DFT results

NaIrSe2 (space group R-3m) | HSE06 | theoretical E_gap 1.76 eV
La2Pd2Ge (space group C2/c), compare: mixture | PBEsol against the same mixture relaxed again | ΔE vs. competing-phase mixture (PBEsol) 32 meV atom⁻¹
orthorhombic AlLiO4Ti (space group Imma, no. 74), neutral O vacancy, μ_O at the O-rich limit | r2SCAN | E_form 6.13 eV
tetragonal O4Pb3 (space group P4_2/mbc, no. 135) | r2SCAN | E_f -1.16 eV atom⁻¹; vs measured: formation enthalpy -171.7 kcal/mol (red lead, 298 K)
rhombohedral Ac6NpO12 (space group R-3, no. 148) | r2SCAN | compression modulus 115 GPa
trigonal N3ScTi2 (space group P-3m1, no. 164) | PBEsol | D_calc 5.15 g/cm3 | formation energy with respect to competing phases 0 meV atom⁻¹ | electronic DOS g(E_F) 0.33 per eV per atom
geversite (PtSb2) | r2SCANh | theoretical E_gap 0.27 eV; vs measured: band gap 0.11 eV (10 K)
rhombohedral B6P (space group R-3m, no. 166), carriers: electrons | HSE06 with spin-orbit coupling where it matters, over all directions | electron effective mass m* 0.36 m₀
orthorhombic GePdTe (space group Pca2_1, no. 29) | r2SCAN | D_calc 8.02 g/cm3 | formation energy with respect to competing phases 25 meV atom⁻¹ | cohesion energy 3.72 eV atom⁻¹ | electronic DOS g(E_F) 0.14 per eV per atom
orthorhombic Cu3PS2Se2 (space group Pmn2_1, no. 31) | r2SCANh | E_f -0.32 eV atom⁻¹
cubic BNaPd3(100) (space group Pm-3m, no. 221) | r2SCAN (remark: on the NaPd side of (100), with the saddle 0.49 eV below the gas) | dissociative adsorption barrier of gas-phase H2S (r2SCAN) 0.00 eV
monoclinic AuBr5La4 (space group C2/m, no. 12), neutral Br vacancy, μ_Br at the Br-rich limit | r2SCAN+rVV10 | E_form 4.16 eV
tetragonal InLiSe4Si (space group I-4, no. 82), neutral Se vacancy, μ_Se at the Se-rich limit | r2SCAN+rVV10 | E_form 2.35 eV
tetragonal CdMg2S4Zn (space group I-42m, no. 121) | r2SCAN | E_f -1.27 eV atom⁻¹
huntite-type B4Ga3O12Y | HSE06 | theoretical E_gap 6.77 eV
Sc3GeTe2 (space group Fddd), neutral Te vacancy, Te-rich | r2SCAN | E_form 3.85 eV
orthorhombic Al4BaPd (space group Pmma, no. 51) | r2SCAN | compression modulus 56 GPa
orthorhombic Mn2Sc(001) (space group Cmcm, no. 63) | r2SCAN | specific surface energy 1.87 J m⁻²
tetragonal GeTa2 (space group I4/mmm, no. 139) | r2SCAN | magnetic moment 0.00 Bohr magnetons per atom
trigonal O36Pt17W (space group P-3m1, no. 164) | optB86b-vdW | theoretical E_gap 0.00 eV
tetragonal B2Nb3Ru5 (space group P4/mbm, no. 127) | r2SCAN | modulus of elasticity in shear 159 GPa | E-modulus 403 GPa
MgHfO3 (space group R3c) | r2SCAN | E_f -3.47 eV atom⁻¹
μ-Nb7Ni6 | PBEsol | modulus of elasticity in shear 92 GPa | E-modulus 242 GPa
tetragonal Bi2OSe2 (space group P4/nmm, no. 129) | r2SCAN+D4 | E_f -0.74 eV atom⁻¹
ZnGaAlO4 (space group Imma) | derived from a search for surface states (r2SCAN) (remark: may differ on a face or cut of like energy) | surface-to-bulk band gap ratio (semilocal DFT) 79 %
rhombohedral F6MnZn (space group R-3, no. 148) | r2SCAN+U | compression modulus 36 GPa
orthorhombic Nb2Ni4O9 (space group Pbcn, no. 60) | PBEsol | modulus of elasticity in shear 66 GPa | E-modulus 178 GPa
Er2Mo2C3 (space group C2/m), (31-1) surface | r2SCAN | specific surface energy 1.69 J m⁻²
monoclinic As2Se2Te (space group C2/m, no. 12) | vdW-DF3-opt2 | E_f -0.09 eV atom⁻¹
orthorhombic Mo7Ta (space group Immm, no. 71) | r2SCAN | elongation ratio of the Wulff shape 1 | particle flatness (Wulff model) 1 | area-averaged γ of the equilibrium crystal shape (ECS) 3.12 J m⁻² | formation energy ΔE_f for a 5 nm crystallite 0.317 eV atom⁻¹ | Wulff shape sphericity Ψ 0.96
tetragonal Re2Ti3Tl (space group P4/mmm, no. 123) | r2SCAN | E_f -0.34 eV atom⁻¹
rhombohedral F6GaMo (space group R-3, no. 148) | r2SCAN+U (remark: the magnetic order is undecided) | maximum magnetic moment on an individual atom 1.78 μB | net magnetization 0.34 T | min(E_non-FM) − E_FM 0.0 meV per magnetic atom